Calculated properties

ordered Sn0.2Si0.8C in Imm2, no. 44
functional: HSE06@PBE
computed band gap E_g: 1.7 eV

CsTe2Se6 in R-3m
functional: rSCAN
electronic density of states near the Fermi level (within about 0.4 eV): 0.450 states/eV per atom

SnSiO4 in P21/c, -2.4% biaxial strain in the (001) plane
functional: PBEsol
cell volume per atom: 10 Å³/atom

SnSi2O6 in C2, no. 5, [001], [010] shear strain component = +5.4%
functional: PBE
energy relative to the unstrained structure: 2.532 meV atom⁻¹
shear stress: 1.099 GPa

ordered Mg0.5Zn0.5O in P3m1, no. 156, -3% [0001] uniaxial strain
functional: PBEsol
ε(0): 8

SnGe4SSe4 in C2/m, +0.5% biaxial strain in the (001) plane
functional: LDA
computed band gap E_g: 0.0 eV

Al2NiCo in Imm2, no. 44
functional: MACE-MPA-0 (machine-learned potential)
K_0: 178 GPa

VTiO4 in I-4m2, no. 119
functional: RPBE
remark: doubtful: it includes the strain energy of another functional's geometry
energy difference ΔE with respect to the P2 phase: 101.1 meV atom⁻¹

AuI in Cmcm, no. 63
functional: PBE
electronic density of states near the Fermi level (within about 0.2 eV): 0.355 states/eV per atom
mean carrier speed at the Fermi energy: 4.535 10⁵ m/s

SnCu4N4 in P-43m, no. 215
functional: PBE
computed band gap E_g: 0.0 eV

Bi2Te2Se, freestanding sheet, in-plane strain: +1.6%, biaxial
functional: r2SCAN+D3(BJ)
ionization potential: 5.7 eV

Pb2TiRuO6 in I4/m
functional: SevenNet-0 (machine-learned potential)
cell volume per atom: 13 Å³/atom

NbLaBa2O6 in Fm-3m, no. 225
functional: PBE0@PBE
computed band gap E_g: 5.6 eV

Na2GeO3 in Cmc2_1, no. 36, biaxially strained by +1.5% in the (001) plane
functional: HSE06@PBE
computed band gap E_g: 4.8 eV

Co4Mn5V in P4/mmm, no. 123
functional: PET-OMat-S (machine-learned potential)
elastic stiffness c44: 94.34 GPa

antiperovskite AlTi3N
functional: LDA
softest optical mode frequency at q = 0 (negative if unstable): 119.2 1/cm

cristobalite-like GeSe2 in I-42d
functional: HSE06@PBE
computed band gap E_g: 2.0 eV
experiment: GeSe2 (amorphous): optical gap 2.24 eV (298 K, approximate)

wurtzite CdTe in P6_3mc, no. 186
functional: PBE
remark: doubtful
ε(0): 12
experiment: CdTe (zincblende, F-43m): static permittivity 10.2 (300 K)

TiB in Pnma, no. 62, biaxially strained by -0.8% in the (001) plane
functional: PBEsol
unit-cell parameter a: 6.012 Å
lattice constant b: 3.010 Å
unit cell dimension c: 4.543 Å
mass per unit volume: 4.741 g/cc
average distance from each atom to its closest neighbor: 2.055 Å
shortest Ti–neighbor distance in the first coordination shell: 2.318 Å
experiment: TiB (Pnma): a = 6.14, c = 4.57 Å (polycrystal, Debye-Scherrer X-ray powder diffraction, on the paper's own axes); unstrained TiB (orthorhombic, Pnma): density 4.56 g/cm³ (theoretical density)

Sc2AlN3 in P-3m1, no. 164
functional: LDA
softest optical mode frequency at q = 0 (negative if unstable): 191.6 1/cm

PbK4I6 in Pbam, no. 55, +1% [001] uniaxial strain
functional: HSE06@PBE
computed direct band gap: 3.846 eV

Sn2Ag3Ni3 in Pm, no. 6
functional: PBEsol
E_form: 0.0 eV/atom

NaNS2 in Imm2, no. 44
functional: WC
directional harmonic mean hole mass ⟨1/m_h*⟩⁻¹: 2.540 m_0

GaHgSSe, freestanding sheet
functional: PBEsol
average distance from each atom to its closest neighbor: 2.497 Å
thickness excluding van der Waals radii: 4.612 Å
unit-cell parameter a: 3.941 Å
mean bond length between the Hg site and its 4 nearest neighbours: 2.489 Å